r²SCAN gives ReYCaH6 in #216 a V/N of 10.2 Å³/atom.
r²SCAN predicts that ReSr2CsO6 in #85 has a V/N of 15.7 Å³/atom.
r²SCAN+D3 gives Rb2SbCl6 in #123 a V/N of 28.5 Å³/atom. As measured, Rb2SbCl6 (Fm-3m) has a volume of 28.96 Å³/atom (293 K, diffraction).
r²SCAN gives CuCoC2O6 in #14 a V/N of 9.3 Å³/atom.
GGA-PBE predicts that Ga3Ni5Nd4 in #6 has a V/N of 19.0 Å³/atom.
r²SCAN+D4 gives Cl2O·H2O in Imm2 a V/N of 19.4 Å³/atom.
r²SCAN predicts that sodium nitride in #221 has a V/N of 26.1 Å³/atom. In the lab, it shows a volume of 26.37 Å³/atom (293 K, diffraction).
r²SCAN predicts that MnSrGe in #129 has a V/N of 24.1 Å³/atom. In experiments on it, the volume is 24.24 Å³/atom (diffraction).
GGA-PBE predicts that Pb2BeF6 in C2 has a V/N of 15.8 Å³/atom.
GGA-PBE gives La5Mg3 in Cmmm a V/N of 32.8 Å³/atom.
r²SCAN predicts that Ta3W2Si3C in P63/mcm has a V/N of 13.9 Å³/atom.
r²SCAN+rVV10 predicts that 2H-WTe2 in P63/mmc has a V/N of 26.5 Å³/atom.
r²SCAN gives BeOsZr in #189 a V/N of 15.4 Å³/atom.
r²SCAN+rVV10 gives K2HgTe in Fm-3m a V/N of 34.4 Å³/atom.
GGA-PBE predicts that yttrium nitride in #194 has a V/N of 17.3 Å³/atom. In experiments on YN (Fm-3m), the volume is 14.50 Å³/atom (diffraction).
r²SCAN gives RhLi7 in #42 a V/N of 16.1 Å³/atom.